potassium niobium oxide KNb₂O₄ (space group Pmmn, No. 59) by DFT-PBEsol => bulk modulus B0 99 GPa
NaNb2O4 (space group Pmmn) by DFT (r2SCAN) => density ρ 4.99 g/cm3, formation energy with respect to competing phases 74 meV per atom, cohesive energy Ec 6.18 eV atom⁻¹, electronic density of states at the Fermi level N(EF) 0.13 per eV per atom
zirconium ruthenium antimonide Zr₅Ru₂Sb (space group I4/mcm, No. 140) by a learned potential, on a structure that the potential relaxed and DFT didn't => mean atomic volume of the structure optimised with a machine-learned potential and not with DFT 20.42 Å³ per atom, ΔEf with both energy and relaxation from an ML potential instead of DFT -0.464 eV atom⁻¹, MLIP energy above competing phases (MLIP-relaxed structure, no DFT relaxation) 183 meV per atom
aluminum monotelluride (AlTe) (space group C2/m, No. 12), (100)-oriented surface by r2SCAN+rVV10 => VBM depth below vacuum 4.97 eV
cobaltic oxide (Co₂O₃) (space group I4₁/amd, No. 141) by r2SCAN+U => bulk modulus B0 178 GPa
nickel beryllium silicide Ni₃BeSi₂ (space group P2₁2₁2₁, No. 19) by DFT (r2SCAN) => bulk modulus B0 209 GPa
Ba-Y-Ni-Ir compound Ba₂Y₂Ni₄Ir₃ (space group C2/m, No. 12) by DFT (r2SCAN) => volume 21.0 Å³ per atom
Ru-Pt compound RuPt (space group P4/mmm, No. 123) by DFT (r2SCAN) => shear modulus G 139 GPa, Young's modulus 362 GPa
RaZnAlSbTe₂ (space group P222₁, No. 17), (100)-oriented surface by band alignment in G0W0 (on r2SCAN's bands) => G₀W₀ ionisation potential (IP) 5.11 eV, one-shot GW electron affinity at the most stable facet 3.39 eV
Zn4Se3Cl2 (space group P21) by hybrid DFT (HSE06) => calculated bandgap energy 2.63 eV
titanium tantalum carbide TiTaC₂ (space group R3̄m, No. 166), (101̄4)-oriented surface by the study of adsorption in HSE06 (starting from r2SCAN's structures) => HSE06 adsorption energy of O 0.69 eV
K₂TlIn₉Ga₆O₂₄ (space group C2/m, No. 12) by a learned potential, on slabs that it relaxed and DFT didn't => mean surface energy γ of the equilibrium morphology (slabs relaxed by ML force field, not by DFT) 0.71 J/m², surface area share of the dominant form in the equilibrium morphology (slabs relaxed by ML potential, not DFT) 54 %, flatness of the equilibrium crystal shape from slabs relaxed with a machine-learning potential rather than DFT 2.31, elongation of the Wulff construction from slabs optimized with a machine learning interatomic potential but not with DFT 1, ECS sphericity from MLFF-relaxed slabs without DFT relaxation 0.78
Ti₄GaC₃Te (space group R3m, No. 160) by DFT (r2SCAN) => bulk modulus B0 155 GPa
tantalum niobium oxide TaNb₂O₆ (space group P4̄2₁m, No. 113), (101)-oriented surface by DFT (r2SCAN) => specific surface energy 1.37 J/m²
MoPo₂ (space group P6₃/mmc, No. 194) by r2SCAN+rVV10 => calculated bandgap energy 0.75 eV
palladium gallium germanide Pd₂GaGe (space group P2₁/m, No. 11) by DFT (r2SCAN) => magnetization M 0.00 Bohr magnetons per atom
Na₂Ga₂O(BO₃)₂ (space group P3̄1c, No. 163) by DFT (r2SCAN) => magnetization M 0.00 Bohr magnetons per atom
MgHf₆N₃S₆ (space group P3̄1m, No. 162), (0001)-oriented surface by the study of adsorption in HSE06 (starting from r2SCAN's structures) => HSE06 adsorption energy of O 1.64 eV
NaIrS2 (space group R-3m) by r2SCAN+rVV10 => ΔHf -0.84 eV atom⁻¹
Sc4Zr9S24 (space group P-3m1), (0001) surface by r2SCAN+rVV10 => specific surface energy 0.90 J/m²
lithium carbide (Li₂C₂) (space group Immm, No. 71) by r2SCAN+rVV10 => ΔHf -0.07 eV atom⁻¹; vs observed: formation enthalpy = -59.4 kJ/mol, or -0.1539 eV/atom (298.15 K, evaluated thermochemical table)
Pt₃₅GeS₃₆ (space group Pmm2, No. 25) by r2SCANh => calculated bandgap energy 1.03 eV
CaGa₂O(BO₃)₂ (space group R3̄c, No. 167) by DFT (r2SCAN) => bulk modulus B0 105 GPa
copper sulfide Cu₄S₃ (space group P6₃/m, No. 176), (101̄0)-oriented surface by DFT (r2SCAN) => work function 5.98 eV